Formula & Space group & System & Functional & Remark & Result & measured \\
\hline
NbP6O12 & R-3 & - & r2SCAN+D3(BJ) & - & calculated bandgap 0.0 eV & - \\
C$_2$H$_6$N$_{10}$O$_2$ & P$\bar{1}$, triclinic & P = 4.5 GPa & rVV10 & doubtful: two programs disagree under rVV10 & electron effective mass m* 2.82 m0 & - \\
C$_{14}$H$_{12}$N$_2$O$_4$ & P$\bar{1}$, triclinic & - & r2SCAN+D3(BJ) & - & V/N 9 Å3/atom & volume = 9.71 Å³/atom (173 K, diffraction) \\
Ti$_4$W$_5$ & P$\bar{3}$m1, trigonal & - & DFT-PBEsol & - & formation energy per atom 0.0 eV atom⁻¹ & - \\
InAl$_4$AsPSb$_3$ & P1, triclinic & 80% unlike-species pairs, P1 ordering & DFT-HSE06 & - & calculated bandgap 1.4 eV & - \\
MoZn & I4/mmm, tetragonal & ε$_{biax}$ = -2% in the (100) plane & DFT-HSE06 & - & calculated bandgap 0.0 eV & - \\
IrGa$_4$Al & I4/mcm, tetragonal & - & DFT-PBEsol & - & V/N 16 Å3/atom & - \\
URhSb & F$\bar{4}$3m, cubic & - & BEEF-vdW & - & calculated bandgap 0.0 eV & - \\
V3GeSi5 & I4mm & on the lattice of W3GeSi5 & DFT-r2SCAN & - & near-Fermi-level density of states (DOS, window half-width ≈ 0.2 eV) 0.413 states/eV per atom & - \\
ScInSi2 & P-3m1 & - & DFT-r2SCAN & - & calculated bandgap 0.0 eV & - \\
Ca$_2$LaBiO$_6$ & R$\bar{3}$, rhombohedral & - & WC & doubtful: it includes the strain energy of another functional's geometry & formation energy per atom -2.4 eV atom⁻¹ & - \\
ZrPd5Ga & P4/mmm & +2% uniaxial strain along [001], other dimensions held & HISS & - & calculated bandgap 0.0 eV & - \\
ordered Mg$_{0.25}$Cd$_{0.75}$S & P2$_1$/m, monoclinic & - & DFT-r2SCAN & - & V/N 20 Å3/atom & - \\
PdAg & P2$_1$/m, monoclinic & - & DFT-PBEsol & - & V/N 16 Å3/atom & - \\
ferrous sulfide & P$\bar{6}$m2, hexagonal & same cell size and shape as TiS & MS-PBEl & - & near-Fermi-level density of states (DOS, window half-width ≈ 0.2 eV) 0.713 states/eV per atom; avg. Fermi velocity v$_F$ 2.306 10⁵ m/s; DOS spin polarization near E$_F$ -13.97 %; maximum atom-resolved spin moment 3.424 μB & unstrained FeS (hexagonal): ordered moment = 4 μB (for Fe, neutron diffraction) \\
Ta$_3$HfO$_8$ & I$\bar{4}$2m, tetragonal & same cell size and shape as Ta$_3$TiO$_8$ & DFT-r2SCAN & - & near-Fermi-level density of states (DOS, window half-width ≈ 0.4 eV) 0.925 states/eV per atom & - \\
CsMgZn$_3$As$_3$ & Pmm2, orthorhombic & same cell size and shape as CsCdZn$_3$As$_3$ & DFT-PBEsol & doubtful: the gap is so narrow that the bands may be crossed or inverted & calculated minimum direct band gap 0.112 eV & - \\
LaMnGe & Pmmn & spins 90° spiral & DFT-r2SCAN & doubtful & energy relative to the ferromagnetically initialized state -71.01 meV per Mn atom & - \\
MnCoFe$_2$ & P4/mmm, tetragonal & - & DFT-PBEsol & - & near-Fermi-level density of states (DOS, window half-width ≈ 0.2 eV) 1.140 states/eV per atom; avg. Fermi velocity v$_F$ 2.093 10⁵ m/s; DOS spin polarization near E$_F$ 6.05 %; maximum atom-resolved spin moment 2.278 μB; magnetocrystalline anisotropy energy E$_{MCA}$ (positive favors an easy axis) 0.008 meV per atom; magnetocrystalline anisotropy energy per unit volume (positive values favor an easy axis) 0.126 MJ/m³ & - \\
Ni3Ag3Sn2 & P4mm & -3.6% biaxial strain in the (001) plane & DFT-r2SCAN & - & (001) out-of-plane strain 7.138 % & - \\
LiZrPt$_2$ & P4/mmm, tetragonal & same cell size and shape as LiNbPt$_2$ & DFT-HSE06 & - & near-Fermi-level density of states (DOS, window half-width ≈ 0.2 eV) 0.452 states/eV per atom & - \\
C8H28F10N4O2Ti2 & P21/c & at 2.5 GPa & DFT-r2SCAN & not the ground state & V/N 7 Å3/atom & C8H28F10N4O2Ti2 (P21/c) at ambient pressure: volume = 8.26 Å³/atom (293 K, diffraction) \\
Ti$_2$MnIr$_2$PdMg$_2$ & P$\bar{4}$m2, tetragonal & - & DFT-PBEsol & - & V/N 14 Å3/atom & - \\
β-molybdenum monoboride & Cmcm, orthorhombic & ε$_{biax}$ = -0.5% in the (100) plane & DFT-HSE06 & - & near-Fermi-level density of states (DOS, window half-width ≈ 0.2 eV) 0.340 states/eV per atom; avg. Fermi velocity v$_F$ 7.332 10⁵ m/s; strain energy per atom 1.109 meV per atom; mean in-plane stress (negative in compression) -3.413 GPa & - \\
ZrPdAl & Imma, orthorhombic & - & EAM (force field) & - & lowest Γ-point phonon frequency excluding acoustic modes (imaginary reported as negative) 62.25 cm⁻¹ & - \\
Ti$_2$MnRh$_2$AuGa$_2$ & P$\bar{4}$m2, tetragonal & same cell size and shape as Ti$_2$MnRh$_2$CuGa$_2$ & DFT-r2SCAN & - & nearest-neighbor distance averaged over all atoms 2.566 angstrom; average distance from the Au site to its 14 nearest neighbors 2.799 angstrom & - \\
FeCoSn$_4$ & I422, tetragonal & - & optB86b-vdW & - & near-Fermi-level density of states (DOS, window half-width ≈ 0.2 eV) 0.751 states/eV per atom; DOS spin polarization near E$_F$ -32.02 %; maximum atom-resolved spin moment 1.238 μB & - \\
RhSn$_2$ & I4/mcm, tetragonal & ε$_{biax}$ = +2% in the (110) plane & HSE12s & - & near-Fermi-level density of states (DOS, window half-width ≈ 0.2 eV) 0.270 states/eV per atom & - \\
CaLaGeSn & Amm2, orthorhombic & - & PET-MAD-S 1.6 (machine-learned potential) & without LO-TO splitting & highest-frequency Γ mode without LO–TO splitting 183 cm⁻¹ & - \\
Mn$_8$Ge & I4/mmm, tetragonal & ε$_{biax}$ = -0.8% in the (001) plane & PET-OMat-S (machine-learned potential) & - & V/N 11 Å3/atom & - \\
Au$_8$Cd$_3$ & C2/m, monoclinic & - & AM05 & - & V/N 18 Å3/atom & - \\
Na$_9$PTe$_3$ & Pm$\bar{3}$m, cubic & - & PET-OMat-S (machine-learned potential) & - & longitudinal sound velocity v$_l$ (polycrystalline) 3.683 km s⁻¹; aggregate shear-wave velocity V$_S$ 2.084 km s⁻¹; Debye temperature Θ$_D$ from the average sound velocity 223.9 K & - \\